Benchmark for C8H6CdCl2N4 (Cmcm)

Volume: calculated: r²SCAN+rVV10 11.93 Å³/atom | experiment: 12.29 Å³/atom (223 K, diffraction)